Crystal  Space group  System  experiment  Functional  Remark  Static relative permittivity
cubic thoria  -  -2% biaxial strain in the (001) plane  unstrained ThO2 (Fm-3m): static permittivity = 18.9 (298 K, at 300 kHz)  PBEsol+D3(BJ)-ATM  -  17.9
trigonal InBN₂  P3m1, No. 156  -  -  GGA-PBEsol  doubtful  24.5
beta-germanium nitride  P6₃/m, No. 176  +0.8% uniaxial strain along [0001]  Ge3N4 (phase not stated): static permittivity = 6.5 (film)  GGA-PBE  -  10.3
tetragonal GeSi₉  I-4, No. 82  on the lattice of SnSi9  -  GGA-PBE  -  13.7
ScGa2AlN4  P-42m  at 8 GPa  -  GGA-PBEsol  -  10.4
GaAl3N4  P-43m  +2% biaxial strain in the (001) plane  -  GGA-PBE  -  9.3
magnesium oxide  -  -2.4% biaxial strain in the (001) plane, other dimensions held  unstrained MgO (periclase, Fm-3m): static permittivity = 9.8  GGA-PBE  -  9.5
rhombohedral ScGaN₂  R-3m, No. 166  -  -  GGA-PBE  -  255.3
Sc2InN3  Immm  -  -  GGA-PBE  -  50.1
AlBN2  P-4m2  -  -  GGA-PBEsol  -  10.3
rock-salt magnesium selenide  Fm-3m, No. 225  +1.5% uniaxial strain along [110], other dimensions held  -  r²SCAN  -  18.4
CuAu-ordered Ga₂AsP  -  -  -  GGA-PBE  doubtful  15.3
tetragonal MgZnO₂  P-4m2, No. 115  at 4 GPa  -  GGA-PBEsol  -  7.1
orthorhombic Sn₃ZnO₄  Pmm2, No. 25  -1.5% biaxial strain in the (001) plane  -  PBE+D3(BJ)  -  15.9
rhombohedral CdSnF₆  R-3, No. 148  -  -  GGA-PBE  -  5.7
rhombohedral CaSrNF  R3m, No. 160  +1% biaxial strain in the (0001) plane  -  GGA-PBEsol  -  22.4
potassium zinc fluoride fluoroperovskite  -  -  static permittivity = 8.85  PBEsol+D3(BJ)  -  9.1
wurtzite cadmium telluride  P6₃mc, No. 186  -2% biaxial strain in the (0001) plane  unstrained CdTe (zincblende, F-43m): static permittivity = 10.2 (300 K)  GGA-PBE  doubtful  12.0
CuAu-ordered GaAlN₂  P-4m2, No. 115  -  -  GGA-PBE  -  9.6
zinc telluride  -  -  static permittivity = 10.1  GGA-PBEsol  doubtful  11.4
hexagonal La2O3  P-3m1  +1.5% biaxial strain in the (0001) plane  unstrained La2O3 (hexagonal, P-3m1): static permittivity = 30  GGA-PBEsol  -  28.4
cubic barium zirconate  -  +1.6% biaxial strain in the (110) plane, other dimensions held  unstrained BaZrO3 (cubic perovskite, Pm-3m): static permittivity = 36 (ceramic, 300 K, dielectric spectroscopy)  GGA-PBE  -  113.7
RbKCl2  P4/mmm  +1.5% uniaxial strain along [100]  -  GGA-PBE  -  6.3
Sn3Si2GeO12  P2  at 2.5 GPa  -  r²SCAN  -  7.6